Computed values

## SbSI (Pnma)
PBE+D3(BJ) results
average volume per atom: 28.8 Å³ per atom
expt.: volume 29.49 Å³/atom (diffraction)

## ordered In$_{2}$Sc$_{0.5}$Al$_{0.5}$As$_{2}$N (P3m1, No. 156)
r2SCAN results
average volume per atom: 22.7 Å³ per atom

## CsTlO (P-1, No. 2)
MACE-MPA-0 (machine-learned potential) results
average volume per atom: 29.5 Å³ per atom

## ordered In$_{0.5}$Al$_{0.5}$As$_{0.25}$P$_{0.5}$Sb$_{0.25}$ (Pm, No. 6)
PET-OMAD-S (machine-learned potential) results
average volume per atom: 25.5 Å³ per atom

## BaSrTiSnO$_{6}$ (Pmmm, No. 47)
PBEsol results
average volume per atom: 13.0 Å³ per atom

## ordered In$_{0.75}$Ga$_{0.25}$Te$_{0.25}$Se$_{0.75}$ (Cm, No. 8)
PBE+D3(BJ) results
average volume per atom: 29.5 Å³ per atom

## monoclinic GaAlO$_{3}$
LDA results
average volume per atom: 9.6 Å³ per atom

## B$_{2}$NP (R3m, No. 160)
PBEsol results
average volume per atom: 8.7 Å³ per atom

## α-NaS (P-62m)
PBE results
average volume per atom: 23.1 Å³ per atom
expt.: NaS (R-3m): volume 26.23 Å³/atom (diffraction)

## GeSiN$_{2}$O (P2$_{1}$, No. 4)
PBE results
average volume per atom: 13.2 Å³ per atom

## Na$_{3}$HF$_{2}$ (C2/m, No. 12)
PBE results
average volume per atom: 13.3 Å³ per atom

## PtOS (P3m1)
r2SCAN+rVV10 results
average volume per atom: 14.2 Å³ per atom